Calculated properties

In the lab, ZrGeTe4 (Cmc21) shows a volume of 29.04 Å³/atom (150 K, diffraction). Calculations on orthorhombic ZrGeTe₄ (Cmc2₁) with PBE yield an average volume per atom of 32.1 Å3/atom.
Calculations on a 2D form of ScInSTe₂ (+1% in-plane biaxial strain) with PBEsol (remark: without LO-TO splitting) yield a highest optical phonon frequency at Γ of 270 1/cm.
With AM05, we obtain for rhombohedral InCdScO₄ (R3m) (biaxial ε_∥ = +1.6%, (0001) plane) an average volume per atom of 14.1 Å3/atom.
With PBE+D3(BJ), we obtain for trigonal Sn₂TiS₄Se₂ (P3̄m1) (biaxial ε_∥ = +1.6%, (0001) plane) a lattice parameter a of 3.696 Å, a lattice constant c of 17.19 Å, a density ρ of 4.666 g cm⁻³, an average nearest-neighbor distance of 2.580 Å, a minimum first-shell distance around Sn of 2.593 Å and a d_max from Sn to its first coordination shell of 2.690 Å.
With PBEsol, we obtain for a 2D form of TiNI (+2% uniaxial strain along the shortest lattice vector) a total energy per atom referenced to zero strain of 3.517 meV atom⁻¹ and an in-plane uniaxial stress (+ tensile, − compressive) of 2.681 N/m.
Calculations on rhombohedral MoAsI (R3m) (under uniaxial strain of +1% in the [11̄00] direction) with LDA yield an average volume per atom of 21.3 Å3/atom.
With optB88-vdW, we obtain for hexagonal W₂NbTaS₄Se₄ (P6̄m2) (biaxial ε_∥ = -1.6%, (0001) plane) a DOS within ~0.4 eV of E_F of 0.402 states/eV per atom.
Experimentally, TiO2 (P42/mnm) has a formation enthalpy of -218 kcal/mol (rutile, 298 K). Calculations on rutile TiO₂ (P4₂/mnm) with LAK (remark: doubtful: it includes the strain energy of another functional's geometry) yield an E_f of -3.42 eV atom⁻¹.
With rev-vdW-DF2, we obtain for hexagonal GePbC₂ (P6̄m2) (remark: doubtful) a lattice constant c of 6.728 Å.
With RPBE, we obtain for a sheet of TaSnS4 a DOS within ~0.2 eV of E_F of 0.486 states/eV per atom.
Calculations on rhombohedral YInSc₃N₅ (R3m) with PBE yield an average volume per atom of 12.5 Å3/atom.
With LDA, we obtain for rhombohedral CSi₃ (R3m) a DOS within ~0.2 eV of E_F of 0.199 states/eV per atom and a Fermi velocity averaged over the Fermi surface of 7.775 10⁵ m/s.
Calculations on monoclinic TiW₂Si₃ (Cm) with r2SCAN yield an average volume per atom of 14.5 Å3/atom.
Calculations on Rb2FBr (P4/mbm) (at 4 GPa) with HSE06@PBE yield a theoretical energy band gap of 5.42 eV.
Calculations on orthorhombic NbTi₂N₃ (Pmmn) with PET-MAD-S 1.6 (machine-learned potential) yield an E_f of -1.72 eV atom⁻¹.
With MACE-MPA-0 (machine-learned potential), we obtain for rhombohedral PbMnSTe (R3m) (remark: not the ground state; doubtful: it relaxed to a cell whose proportions differ from the given one's by over 8%) a G_Hill of 15.05 GPa, a Young's modulus (Voigt–Reuss–Hill average) of 40.82 GPa, a c11 of 64.33 GPa, a c12 of 25.42 GPa, a c13 of 50.76 GPa and a c33 of 78.41 GPa.
Measurements on SnCo2Ti (Fm-3m) find an ordered moment of 1.03 μB (for Co, Moment per Co). With optB88-vdW, we obtain for Heusler SnCo₂Ti (Fm3̄m) a highest spin moment of any atom of 1.012 Bohr magnetons, a Hill-averaged Poisson ratio of 0.317, a polycrystalline longitudinal sound velocity of 5.726 km/s, a transverse sound velocity v_t of the polycrystalline aggregate of 2.964 km/s and a Θ_D (elastic) of 409.0 K.
Calculations on shandite (Pb₂Ni₃S₂) (biaxial ε_∥ = -1%, (0001) plane) with vdW-DF2 yield a total energy per atom referenced to zero strain of 1.176 meV atom⁻¹ and a mean biaxial stress (tension positive) of -0.961 GPa.
With r2SCAN, we obtain for cubic CeB₆ (Pm3̄m) (remark: doubtful) a DOS within ~0.2 eV of E_F of 0.730 states/eV per atom and a spin polarization around the Fermi energy of 76.82 %.
With LDA, we obtain for InGaAsSb (R3m) (+3% biaxial strain in the (0001) plane, other dimensions held) (remark: doubtful) a total energy per atom referenced to zero strain of 17.43 meV atom⁻¹.
Calculations on trigonal PbSi₅ (P3m1) (under uniaxial strain of +2.4% in the [0001] direction) with PBEsol yield a mean lateral strain ε_lat of -0.645 %.
With AM05, we obtain for trigonal ordered ZnS₀.₇₅Se₀.₂₅ (P3m1) (biaxial ε_∥ = +1.5%, (0001) plane) an average volume per atom of 20.9 Å3/atom.
Calculations on trigonal V₂S₂SeTe (P3m1) with PBE yield a net spin moment of 0.29 Bohr magnetons per atom.
Calculations on α-WB (I4₁/amd) (-3% axial strain along [110] at fixed cross-section) with PBEsol yield a total energy per atom referenced to zero strain of 21.79 meV atom⁻¹ and a uniaxial stress (tension positive) of -23.33 GPa.
With LDA, we obtain for a sheet of HgGaSSe (+1% biaxial strain in its plane) (remark: doubtful) a work function Φ of 6.11 eV.
Calculations on shandite-type Pb₂Rh₃Se₂ with r2SCAN yield an average volume per atom of 20.1 Å3/atom.
Calculations on CdI2-type HfSe₂ (biaxial ε_∥ = -1.5%, (0001) plane) with MACE-MPA-0+D3(BJ) (machine-learned potential) yield a total energy per atom referenced to zero strain of 4.341 meV atom⁻¹ and a mean biaxial stress (tension positive) of -1.999 GPa.
Calculations on trigonal InAl₂Ga₃N₃P₃ (P31m) (biaxial ε_∥ = +3%, (112̄0) plane) with PBE yield a lattice parameter a of 6.287 Å, a lattice constant c of 6.097 Å, a density ρ of 4.185 g cm⁻³, an average nearest-neighbor distance of 2.109 Å, a minimum first-shell distance around N of 1.987 Å and a d_max from N to its first coordination shell of 2.047 Å.
With PET-OMat-S (machine-learned potential), we obtain for orthorhombic Ni₃Ru₃Fe₂ (Pmmm) a G_Hill of 99.36 GPa and a Young's modulus (Voigt–Reuss–Hill average) of 257.8 GPa.
With rev-vdW-DF2, we obtain for rhombohedral HfCdCl₆ (R3̄m) (at the lattice parameters of CdPtCl₆) an average nearest-neighbor distance of 2.454 Å and an average Hf-site bond length (6 nearest neighbors) of 2.422 Å.
In experiments on Fe3Sn (P63/mmc), the net moment is 1.7 μB/atom (at 2 K, by SQUID magnetometry, on a single crystal). With LDA (VWN), we obtain for Fe3Sn (Pm-3m) a net spin moment of 1.59 Bohr magnetons per atom.
When unstrained MnCo2Si (Fm-3m) is measured, the Debye temperature is 520 K (calorimetric, low-temperature specific heat). Calculations on Heusler MnCo₂Si (Fm3̄m) (at the lattice parameters of Co₂MnGa) with LDA yield a Θ_D (elastic) of 564.5 K.